Simulation summary

r2SCAN+rVV10 run on NaTh7 in Fm-3m finished: volume = 31 Å^3/atom
r2SCAN run on BaSrGdNbO₆ in F-43m finished: volume = 15 Å^3/atom
r2SCAN+U run on Sr2TaMoO6 in P21/c finished: volume = 13 Å^3/atom
PBE run on TiCuIn in F-43m finished: volume = 18 Å^3/atom
PBE run on KTiF₅ in P6₃/mmc finished: volume = 33 Å^3/atom
r2SCAN+U run on Co₃Se₄O₁₀Cl₂ in C2/m finished: volume = 15 Å^3/atom
PBE run on CrO₂Cl₂ in Fmm2 finished: volume = 33 Å^3/atom
PBE run on fergusonite TbNbO₄ finished: volume = 13 Å^3/atom [observed: volume = 12.99 Å³/atom (296 K, diffraction)]
r2SCAN run on Li₂SnS₃ in C2/c finished: volume = 18 Å^3/atom [observed: volume = 18.06 Å³/atom (296 K, diffraction)]
r2SCANh run on LuBO₃ in P2₁ finished: volume = 10 Å^3/atom [observed: LuBO3 (R-3c): volume = 11.31 Å³/atom (diffraction)]
r2SCAN+rVV10 run on Sr₂LuTaO₆ in R-3 finished: volume = 14 Å^3/atom
r2SCAN run on Na₂CuSiO₄ in Pc finished: volume = 12 Å^3/atom
r2SCAN+U run on Li₂BiFe₃O₈ in R-3m finished: volume = 11 Å^3/atom
r2SCAN run on CeZn₅ in P6/mmm finished: volume = 17 Å^3/atom [observed: volume = 18.06 Å³/atom (diffraction)]
r2SCAN run on Na2FeNS in I212121 finished: volume = 16 Å^3/atom
r2SCAN+rVV10 run on PtSnTe in Pca2₁ finished: volume = 23 Å^3/atom
r2SCAN+U+rVV10 run on W₂I₃Br₃ in P-62m finished: volume = 34 Å^3/atom
PBE run on TmNiB₂ in Pnma finished: volume = 11 Å^3/atom
HSE06 run on Ba₂CuMoO₆ in I4/mmm finished: volume = 13 Å^3/atom
r2SCAN run on SrPtSi in P63/mmc finished: volume = 23 Å^3/atom
r2SCAN run on Fe₄Mo₂O₁₃ in R-3 finished: volume = 13 Å^3/atom
r2SCAN+U+rVV10 run on O3-NaTiO2 in R-3m finished: volume = 11 Å^3/atom
r2SCAN run on GaAlO₃ in R3c finished: volume = 9 Å^3/atom
r2SCAN run on RbLi₂YF₆ in C2/m finished: volume = 13 Å^3/atom